Formula  Space group  System  Functional  Remark  ω_max(Γ) [cm^-1]  experimental value
In4PAs3  Amm2, orthorhombic  -  PET-OMat-S (machine-learned potential)  without LO-TO splitting  280  -
gamma-MoC  P-6m2, hexagonal  -  MACE-MPA-0 (machine-learned potential)  without LO-TO splitting  506  -
MoWS4  P-6m2, hexagonal  +1.5% biaxial strain in the (0001) plane  PBE+D3(BJ)  without LO-TO splitting  460  -
Ga8P5As3  Pm, monoclinic  -  PET-OMat-S (machine-learned potential)  without LO-TO splitting  352  -
Al3BiLa2O9  P-3m1, trigonal  -  MACE-MPA-0 (machine-learned potential)  without LO-TO splitting  737  -
Ba3Sn2Te7  I4/mmm  -  PET-MAD-S 1.6 (machine-learned potential)  without LO-TO splitting  196  -
Ni3CoB2  C2, monoclinic  -  MACE-MPA-0 (machine-learned potential)  without LO-TO splitting  501  -
Zn3MgO4  Amm2, orthorhombic  -  PBE  without LO-TO splitting  560  -
TiZrPb2O6  P4/mmm, tetragonal  -  SevenNet-0 (machine-learned potential)  without LO-TO splitting  713  -
GaIn2PSb2  Imm2, orthorhombic  -  LDA  without LO-TO splitting  312  -
Al2ScLaO6  R32, rhombohedral  -  SevenNet-l3i5 (machine-learned potential)  without LO-TO splitting  729  -
BiBaLi  P-6m2, hexagonal  -  PBEsol  without LO-TO splitting  334  -
GeSi7  Pm, monoclinic  +3% shear strain between [010] and [100]  PET-OMat-S (machine-learned potential)  without LO-TO splitting  495  -
Ta3Nb3C4  P3m1  -  MACE-MPA-0 (machine-learned potential)  without LO-TO splitting  616  -
CuAl  Pm-3m  on the lattice of NiAl  AM05  without LO-TO splitting  313  -
AlGaNP  R3m, rhombohedral  -  WC  without LO-TO splitting  555  -
TiNa4P2O9  Cmme, orthorhombic  +1% uniaxial strain along [001]  PBEsol  without LO-TO splitting  1153  -
delafossite CuScO2  R-3m, rhombohedral  +1.2% uniaxial strain along [0001]  PBEsol  without LO-TO splitting  677  -
hexagonal NiTe  -  -3% uniaxial strain along [0001], other dimensions held  PET-OMat-S (machine-learned potential)  without LO-TO splitting  230  -
InBN2  P3m1, trigonal  -  PBE  without LO-TO splitting  1121  -
GaIn3Sb2P2  Cmm2, orthorhombic  at 4 GPa  PBE  without LO-TO splitting  315  -
WHfN2  P-6m2, hexagonal  -  SevenNet-l3i5 (machine-learned potential)  doubtful: it relaxed to a cell whose proportions differ from the given one's by over 8%; without LO-TO splitting  876  -
ZnSiN2  R3m, rhombohedral  +2.4% biaxial strain in the (0001) plane, other dimensions held  PET-OMat-S+D3(BJ) (machine-learned potential)  without LO-TO splitting  975  -
GaBP2  P3m1, trigonal  -  LDA  without LO-TO splitting  722  -
WSeTe  -  two-dimensional crystal, +3% biaxial strain in its plane  PET-OMat-S (machine-learned potential)  without LO-TO splitting  262  -
AlGaB2N4  Amm2  -1% uniaxial strain along [001]  PBEsol  without LO-TO splitting  942  -
Rh2O3  R-3c, rhombohedral  +3% biaxial strain in the (0001) plane  PET-OMat-S (machine-learned potential)  without LO-TO splitting  560  -
rock salt ZrC  Fm-3m, cubic  +3% uniaxial strain along [001]  PBE  without LO-TO splitting  431  unstrained ZrC (Fm-3m): zone-centre TO phonon 13 THz (zone-centre optical mode, TO and LO not distinguished)
Au3Ag3Sn2  P-6m2  -  MACE-MPA-0 (machine-learned potential)  without LO-TO splitting  126  -
VTa3O10  Pm, monoclinic  -  MACE-MPA-0 (machine-learned potential)  without LO-TO splitting  900  -
Mo3WSe8  P-6m2, hexagonal  -  PBE+D3(BJ)  without LO-TO splitting  350  -
zinc blende GaP  F-43m, cubic  +1.5% shear strain between [110] and [001]  PBEsol+D3(BJ)  without LO-TO splitting  378  unstrained GaP (F-43m): highest zone-centre phonon 364.2 cm⁻¹ (far-infrared ellipsometry)